Computed values

Calculations on HfN3Ti2 (C2/m) ((010) biaxial strain, ε = +0.5%) with r2SCAN yield a calculated bandgap of 0.00 eV.

With r2SCAN, we obtain for CrHfPd6 (P4/mmm) a N(E) within ~0.2 eV of EF of 0.807 states/eV per atom, a DOS spin polarization near EF of 42.03 % and a maximum local spin moment of 3.605 Bohr magnetons.

Calculations on Al5GaN2PSb3 (Cm) with HSE06 yield a calculated bandgap of 0.00 eV.

Calculations on Zr3Sb (I-4) with r2SCAN yield a cell volume per atom of 23.2 Å^3/atom.

With r2SCAN, we obtain for ordered Ge0.5Sn0.5S0.25Te0.625Se0.125 (P2/m) ((001) biaxial strain, ε = +3%) an energy difference ΔE with respect to the unstrained lattice of 11.66 meV per atom.

With optPBE-vdW, we obtain for C2Ga2MnV3 (P-6m2) (remark: doubtful: it includes the strain energy of another functional's geometry) a heat of formation of -0.44 eV per atom.

With HSE06, we obtain for ordered Hg0.5Zn0.5S (P63mc) a calculated minimum direct band gap of 1.202 eV.

Calculations on ordered MoTiS1.5Te2.5 (P3m1) with r2SCAN+rVV10 yield a cell volume per atom of 23.4 Å^3/atom.

Calculations on Cr2MoN4V (P-6m2) (P-6m2 atomic arrangement with 9% mixed pairs) with PET-OMat-S (machine-learned potential) yield an arithmetic mean of the Voigt and Reuss shear moduli of 216.8 GPa, a VRH Young's modulus of 530.3 GPa, a stiffness matrix element C11 of 554.1 GPa, a stiffness matrix element C12 of 157.4 GPa, a stiffness matrix element C13 of 174.2 GPa and a stiffness matrix element C33 of 791.4 GPa.

Calculations on CoCrH6 (R-3) with LDA yield a maximum local spin moment of 2.471 Bohr magnetons.

Calculations on Ge2O6Sn3Zn (P4mm) (at 0.5 gigapascals) with evGW@r2SCAN yield a calculated bandgap of 1.31 eV.

With N12, we obtain for Na2ZnSiS4 (Pc) (on the lattice of Ag2ZnSiS4) (remark: doubtful) a hole eff. mass (directional harmonic avg.) of 3.096 m0.

Calculations on Pt3Re (P63/mmc) with PBEsol yield a stiffness matrix element C44 of 94.31 GPa, a Voigt-Reuss-Hill Poisson ratio ν_VRH of 0.335, a polycrystalline longitudinal sound velocity of 4.688 km s⁻¹, a shear sound speed (polycrystalline) of 2.334 km s⁻¹ and a Debye temperature (elastic) of 317.1 K.

With HSE06, we obtain for CuIn2MnPt2Ti2 (P-4m2) (in the Ti2MnPt2CuAl2 lattice) a N(E) within ~0.2 eV of EF of 0.133 states/eV per atom.

Calculations on Sc2FeCo (P4/mmm) with SCAN yield a calculated bandgap of 0.00 eV.

Calculations on ordered TiSi0.5Ge0.5O4 (I-4m2) with HSE06 yield a cell volume per atom of 10.0 Å^3/atom.

Calculations on AlGaMn2N (P4/mmm) with r2SCAN-L yield a magnetic moment per atom of 1.02 μB/atom.

With r2SCAN, we obtain for Al5Pt (P-3m1) a bulk modulus B0 of 113 GPa.

Calculations on Co5Ni (Cmmm) (+1.6% axial strain in the [100] direction) with HSEsol yield a magnetic moment per atom of 1.72 μB/atom.

Calculations on AuH2LiS2 (Pm) with HSE06@PBE yield a calculated bandgap of 1.67 eV.

With LDA, we obtain for DyKTe2 (R-3m) a magnetic moment per atom of 1.24 μB/atom.

Calculations on Ba3O4Sn (Pmm2) with SevenNet-0 (machine-learned potential) (remark: doubtful: it relaxed to a cell whose proportions differ from the given one's by over 8%) yield a lowest q = 0 optical phonon frequency ν_opt (minus sign if imaginary) of 38.98 cm^-1.

Calculations on RuTi3 (Pm-3n) with RPA@r2SCAN yield a heat of formation of -0.21 eV per atom.

With AM05, we obtain for L12 MnPt3 (Pm-3m) (parallel spin alignment) a magnetic moment per atom of 1.06 μB/atom. As measured, MnPt3 (Pm-3m) has a saturation moment per atom of 1.01 μB.

With PBEsol, we obtain for Co2Ta (Fd-3m) (at 3 gigapascals) a calculated bandgap of 0.00 eV.

Calculations on BaCd2K2Te4 (C2/m) with PBEsol yield a heat of formation of -0.92 eV per atom.

Calculations on Ga7P4Sb3 (R3m) ((11-20) biaxial strain, ε = -0.75%) with r2SCAN yield a cell volume per atom of 23.5 Å^3/atom.

Calculations on Cl3FMgTl2 (Immm) with r2SCAN yield a calculated bandgap of 2.84 eV.

Calculations on Ca3O14Sc3Si2Ta (P321) with HSE06 yield a cell volume per atom of 13.1 Å^3/atom.

With PET-MAD-S 1.6 (machine-learned potential), we obtain for SSc2Se2 (C2/m) a lowest q = 0 optical phonon frequency ν_opt (minus sign if imaginary) of 103.3 cm^-1.

With PBEsol, we obtain for Al3O7V (R3m) a heat of formation of -2.85 eV per atom.

Calculations on CuMn2Ni2Pd (P4/mmm) (at 4 gigapascals) with SevenNet-l3i5 (machine-learned potential) yield a cell volume per atom of 12.4 Å^3/atom.